First-principles data

Calculations on a neutral vacancy on the In sublattice in InAlNSb in No. 156 (36-atom cell, from the pure elements) with PET-OMAD-S (machine-learned potential) yield a formation energy of 1.08 eV.
With PW91, we obtain for MnFe3(0 1 0) surface in No. 65 (3.9 Å film) (remark: doubtful) a net spin moment of 1.61 μ_B/atom.
With r2SCAN+D3(BJ), we obtain for NbMoS2Se2 in No. 6 a crystal density of 5.688 g/cm3, a mean nearest-neighbor separation of 2.459 Å, an a of 5.757 Å, a b-axis lattice constant of 3.326 Å, a c-axis lattice parameter of 12.53 Å and a conventional-cell β of 90.53 degrees.
Calculations on the (110) surface of stishovite (SiO2) in P42/mnm (14.8 Å film) with DFT-PBEsol yield a CBM depth below vacuum of 4.10 eV. As measured, SiO2 (amorphous) has an electron affinity of 0.9 eV (300 K, approximate).
With DFT (r2SCAN), we obtain for the (001) surface of MoSi2-type Au2Al in I4/mmm (17.4 Å film) a work function φ of 4.86 eV.
Calculations on Zr at the Ti position in Ti2CuAl in No. 65 (12.5% Zr) with DFT-PBE yield a mean density of states in a window of roughly ±0.4 eV centred on EF of 0.912 states/eV per atom.
Calculations on SrZrN2 in No. 166 with DFT (LDA) yield an a of 3.322 Å and a c-axis lattice parameter of 17.48 Å. Experimentally, it has a = 3.373, c = 17.676 Å (powder X-ray diffraction).
Calculations on chalcopyrite-type zinc germanium phosphide with PBE0 yield a theoretical bandgap energy of 2.52 eV. When it is measured, the band gap is 2.2 eV (chalcopyrite, 0 K, direct).
Calculations on TaW2Mo(0 0 1) surface in No. 15 (4.5 Å film) with DFT-PBEsol yield a mean nearest-neighbor separation of 2.603 Å, a slab thickness between the outermost nuclei of 2.296 Å and a shortest interatomic contact of 2.560 Å.
With PET-MAD-S 1.6 (machine-learned potential), we obtain for ZrPtSi2(1 0 0) surface in No. 31 (8.1 Å film) a surface energy of 1.47 J m-2.
With DFT (r2SCAN), we obtain for yttrium tantalate(1 0 0) surface in No. 4 (5.1 Å film) a VBM depth below vacuum of 6.98 eV.
Calculations on Au at the Os position in B2 TiOs in No. 221 (1 in 16) with DFT-PBE yield a mean density of states in a window of roughly ±0.4 eV centred on EF of 0.347 states/eV per atom.
Calculations on a free-standing 2D crystal of WSSe in No. 8 (2 layers) with DFT (LDA) yield a directionally averaged hole effective mass (harmonic mean) of 0.978 m_0.
With DFT (LDA), we obtain for BaSnS2(0 1 0) surface in No. 14 (11.9 Å film) a mean nearest-neighbor separation of 2.661 Å, a slab thickness between the outermost nuclei of 9.041 Å and a shortest interatomic contact of 2.495 Å.
With DFT-PBE, we obtain for Zr at the Nb position in ScTaNb2Re2 in No. 44 (12.5% Zr) a mean density of states in a window of roughly ±0.4 eV centred on EF of 0.565 states/eV per atom.
Calculations on Zn at the Tl position in Li2MgTl in No. 225 (12.5% Zn) with DFT-PBE (remark: doubtful) yield a mean density of states in a window of roughly ±0.4 eV centred on EF of 0.287 states/eV per atom.
Calculations on the (100) surface of Nb2AsP in Imm2 (8.5 Å film) with revPBE yield a theoretical bandgap energy of 0.00 eV.
Calculations on indium monoselenide in No. 58 with HSEsol yield a theoretical minimum direct band gap of 1.848 eV. In experiments on InSe (layered), the smallest direct gap is 1.42 eV (optical).
With PBE+D3(BJ), we obtain for As substituting for S (site 2 of 2) in SnSSe in P3m1 (1 in 8) an a of 3.789 Å, a c-axis lattice parameter of 11.36 Å, an average bond length at the dopant site (3 nearest neighbors) of 2.716 Å and a relative change in volume per atom of -1.951 %.
With DFT-PBE, we obtain for a neutral As-on-Al antisite (next to 2 As and 2 Sb) in In2Al2AsSb3 in Pmm2 (32-atom cell) a mean radial displacement of the defect's first coordination shell (positive outward) of 0.101 Å and a max. displacement of host atoms of 0.247 Å.
With DFT (LDA), we obtain for the (11-20) surface of ferroelectric LiNbO3 in R3c (5.2 Å film) (remark: doubtful: it includes the strain energy of another functional's geometry) a surface energy of 1.33 J m-2.
Calculations on molybdenum phosphide(11-20) surface in No. 194 (8.0 Å film) with DFT (r2SCAN) yield a work function φ of 4.46 eV.
With DFT-PBEsol, we obtain for In2GaP2As(11-20) surface in No. 156 (8.2 Å film) a CBM depth below vacuum of 3.98 eV.
With DFT-PBEsol, we obtain for CdZn3O4 in Amm2 a volume of 13.4 Å^3/atom.